First-principles data

Crystal	Symmetry	System	Functional	Remark	Mean atomic volume [Å3/atom]	measured
Ti3NbO8	P2/m	+1.5% isotropic strain within the (100) plane	GFN1-xTB (tight binding)	-	10	-
orthorhombic lanthanum tantalate	-	-	DFT-LDA	-	13	volume = 13.70 Å³/atom (diffraction)
RuCuAl	F-43m	-	GGA-PBE	-	15	-
HfWO5	Pm	-2% isotropic strain within the (001) plane	GGA-PBE	-	14	-
Ba2ZrTiO6	Amm2	-	GGA-PBE	-	14	-
NaS	Pm-3m	-	GGA-PBE	-	20	NaS (R-3m): volume = 26.23 Å³/atom (diffraction)
AlGa2BN4	Pm	-	MACE-MPA-0 (machine-learned potential)	-	10	-
GaAlAs2	Pmc21	-	GGA-PBE	-	24	-
TaNbO5	Immm	-	AM05	-	14	-
RbN2	I4/mmm	+1.5% isotropic strain within the (100) plane	PET-OMat-S (machine-learned potential)	-	23	-
Te3O4	Pmmm	P = 2 GPa	MACE-MPA-0+D3(BJ) (machine-learned potential)	-	21	-
4H-SnS2	P63mc	-1.6% biaxial strain in the (0001) plane	CHGNet 0.3.0+D3(BJ) (machine-learned potential)	-	22	-
marcasite-type osmium diphosphide	Pnnm	uniaxially strained by +2% along [100]	r2SCAN meta-GGA	-	15	unstrained OsP2 (Pnnm): volume = 14.45 Å³/atom (120 K, diffraction)
ZrTiN2	P4/mmm	-	DFT-LDA	-	11	-
MgZn4S4Se	R3m	-0.75% isotropic strain within the (10-10) plane	MACE-MPA-0 (machine-learned potential)	-	21	-
Mn21B6Sn2	Fm-3m	-	GGA-PBE	-	11	-
Cd3S2Se	I4/mmm	-	DFT-LDA	-	20	-
NiAl7	I4/mmm	-	MEAM (force field)	-	15	-
magnesium phosphide	Pn-3m	-	GGA-PBE	-	22	volume = 20.75 Å³/atom (diffraction)
NiMo2	I4/mmm	-	PET-OMat-S (machine-learned potential)	-	14	-
FeMnPtNi	P2/m	-	SevenNet-0 (machine-learned potential)	not the ground state	12	-
tungsten triselenide	P6/mmm	-	GFN1-xTB (tight binding)	-	32	-
BaCaBi	I4/mmm	-	SevenNet-0 (machine-learned potential)	-	39	-
Li4NH	I41/a	+2% biaxial strain in the (100) plane	MACE-MPA-0 (machine-learned potential)	-	10	unstrained Li4NH (I41/a): volume = 9.79 Å³/atom (293 K, diffraction)